First-principles data

r²SCAN predicts that Pd2CoNiSb8 (P-1) has a density of states within about 0.4 eV of the Fermi level of 0.421 states/eV per atom.
HSE06 gives Pb3Cd2S5 (R-3m) a calculated smallest direct gap of 1.465 eV.
MACE-MPA-0 (machine-learned potential) predicts that Zr3NbGa2C2 (P-3m1) (P-3m1 order with 17% unlike pairs) has a transverse speed of sound in a polycrystal of 3.328 km/s and an elastic Debye temperature of 432.9 K.
r²SCAN predicts that Cr5NiTe8 (P2/m) has a density of states within about 0.4 eV of the Fermi level of 0.375 states/eV per atom, a spin polarisation near the Fermi level of 13.04 % and a largest spin moment on one atom of 3.500 μB.
r²SCAN predicts that ordered Hf0.75Ti0.25Fe2 (R3m) (+1.5% biaxial strain in the (10-10) plane, other dimensions held) (remark: doubtful) has a net moment of 1.2 μB/atom.
PBEsol+DMFT gives L12 TiCo3 (Pm-3m) (+3% biaxial strain in the (110) plane) a largest lasting moment of a d shell in the paramagnet of 0.426 μB, a largest instantaneous moment of a d shell of 1.617 μB and a mass enhancement of the quasiparticles of 1.719.
PBEsol gives NbSn2 (Fddd) (+1.6% biaxial strain in the (001) plane) a volume of 22 Å³/atom. Measurements on unstrained NbSn2 (Fddd) find a volume of 22.19 Å³/atom (diffraction).
optPBE-vdW predicts that FrRb2TaTe4 (P-42m) (P222 order with 67% unlike pairs) (remark: doubtful: it includes the strain energy of another functional's geometry) has an energy of formation of -0.8 eV/atom.
HSE06+D3 predicts that C4H12I4N2 (P-1) (at 9 GPa) has a volume of 11 Å³/atom. In the lab, C4H12I4N2 (P-1) at ambient pressure shows a volume of 14.74 Å³/atom (295 K, diffraction).
r²SCAN gives SrPb2Te3 (P-3m1) (on the lattice of SrSn2Te3) a bulk modulus of 48 GPa.
PET-OMat-S (machine-learned potential) predicts that ordered BaSn0.75Ge2.25 (Cm) (+0.8% uniaxial strain along [001]) has an energy relative to the unstrained cell of 0.283 meV/atom and a uniaxial stress, positive in tension of 0.427 GPa.
SevenNet-0 (machine-learned potential) gives Zr8Co2N (C2/m) (+2.4% uniaxial strain along [010], other dimensions held) an energy relative to the unstrained cell of 4.858 meV/atom and a uniaxial stress, positive in tension of 3.312 GPa.
PBEsol gives ZnB2SiO6 (R-3) an energy of formation of -2.4 eV/atom.
PBEsol gives ordered Si0.5Ge0.125Sn0.375 (P3m1) (+0.8% biaxial strain in the (0001) plane) a density of states within about 0.2 eV of the Fermi level of 0.034 states/eV per atom, an energy relative to the unstrained cell of 1.424 meV/atom and a mean in-plane stress, positive in tension of 1.164 GPa.
SevenNet-0 (machine-learned potential) predicts that Co2Cu4Al9 (P-3m1) has an elastic constant C44 of 31.74 GPa, a Poisson's ratio (Hill average) of 0.370, a longitudinal speed of sound in a polycrystal of 5.884 km/s, a transverse speed of sound in a polycrystal of 2.669 km/s and an elastic Debye temperature of 368.6 K.
PBEsol predicts that Ba2TiSnO6 (Fm-3m) has a mean electron mass of 0.47 m_e.
PET-OMat-S (machine-learned potential) gives FeMn3Ni3 (R3m) a shear modulus (Hill average) of 103.7 GPa, a Young's modulus (Hill average) of 253.1 GPa, an elastic constant C11 of 317.5 GPa, an elastic constant C12 of 90.57 GPa, an elastic constant C13 of 45.86 GPa and an elastic constant C33 of 358.4 GPa.
LDA gives PtZn2Sn (P63/mmc) (on the lattice of PtZn2Ge) (remark: doubtful: the k-mesh, or the interpolation on it, may be too coarse) a density of states within about 0.2 eV of the Fermi level of 0.227 states/eV per atom.
r²SCAN predicts that ordered HfTe0.25Se0.75 (Cc) (Cc order with 38% unlike pairs) has an energy relative to the C2 order of -10.58 meV/atom.
HSE06 gives Sn6Ge7C3 (Pm) a calculated band gap of 0.0 eV.
rev-vdW-DF2 predicts that magnesium scandium sulfide (MgSc2S4) (R-3m) (+1.8% shear strain between [11-20] and [1-100]) has a mean electron mass of 1.41 m_e.
PBEsol gives vanadium(III) sulfide (V2S3) (R-3c) an energy of formation of -1.0 eV/atom.
PBEsol+DMFT predicts that Ru2Ir9Co (P4/mmm) (+0.5% biaxial strain in the (100) plane) has a largest lasting moment of a d shell in the paramagnet of 0.359 μB, a largest instantaneous moment of a d shell of 1.564 μB and a mass enhancement of the quasiparticles of 1.135.
MACE-MPA-0 (machine-learned potential) gives Ca2ZnSb2 (C2/m) (-1% biaxial strain in the (010) plane) an energy relative to the unstrained cell of 1.275 meV/atom and a mean in-plane stress, positive in tension of -0.750 GPa.